Computed values

- α-Mg₃Bi₂: r2SCAN+rVV10 (remark: without spin-orbit coupling) calculated bandgap 0.26 eV [measured: Mg3Bi2 (amorphous): optical gap 0.42 eV (film, annealed at 200 K, 40.4 at.% Bi, optical absorption)]
- Ti₃C₂Cl (P3̄m1, trigonal): PBEsol calculated bandgap 0.00 eV
- CaN₄ (Pnma, orthorhombic): r2SCAN calculated bandgap 0.21 eV
- Pb₂HgSe₃ (R3m, rhombohedral): HSE06 calculated bandgap 0.95 eV
- CoNiBe₆ (Fm3̄m, cubic): r2SCAN calculated bandgap 0.00 eV
- OsBeGe (P4/nmm, tetragonal): HSE06 calculated bandgap 0.37 eV
- MgHfTeO₆ (P4₂nm, tetragonal): r2SCAN calculated bandgap 3.46 eV
- ScSb (F4̄3m, cubic): HSE06 with spin-orbit coupling calculated bandgap 1.96 eV
- BaHgGeSe₄ (Ama2, orthorhombic): HSE06 calculated bandgap 2.12 eV [measured: band gap 2.49 eV (orthorhombic)]
- TaFeCoBe (F4̄3m, cubic): HSE06 calculated bandgap 1.08 eV
- CuNi₃O₄ (Cmmm, orthorhombic): r2SCAN+U calculated bandgap 0.95 eV
- ScInSe₂ (R3̄m, rhombohedral): HSE06 calculated bandgap 0.48 eV
- Cs₂WO₂Cl₄ (Imm2, orthorhombic): PBE0 calculated bandgap 5.03 eV
- SrBe₂Si₂O₇ (Pmn2₁, orthorhombic): G0W0 with spin-orbit coupling calculated bandgap 8.88 eV
- wurtzite GaAs (P63mc): DD-r2SCANH with spin-orbit coupling calculated bandgap 1.28 eV [measured: GaAs (phase not stated): band gap 1.43 eV (low-temperature grown)]
- Mn2FeSi6 (P4/mmm): r2SCAN calculated bandgap 0.00 eV
- Rb2AgAsSe4 (Fddd): HSE06 calculated bandgap 1.68 eV
- BiTa7O19 (P-6c2): r2SCANh calculated bandgap 4.32 eV
- Sr₁₇LaCoTi₆Ge₂O₃₆ (I4mm, tetragonal): DD-r2SCANH with spin-orbit coupling calculated bandgap 3.43 eV
- Sr₇Pb₂Be₆Ti₈O₃₁ (C2, monoclinic): HSE06 calculated bandgap 3.26 eV
- GaSbSeS₂ (Cmc2₁, orthorhombic): rev-vdW-DF2 calculated bandgap 1.37 eV
- ordered Mg₀.₅Zn₀.₅Sb₂ (F222, orthorhombic): HSE06 calculated bandgap 0.95 eV
- orthorhombic ZnGeN₂ (Pna2₁, orthorhombic): evGW0 calculated bandgap 3.66 eV [measured: band gap 3.2 eV (powder, diffuse reflectance at room temperature)]
- ScAlO₃ (R3c, rhombohedral): r2SCAN calculated bandgap 5.26 eV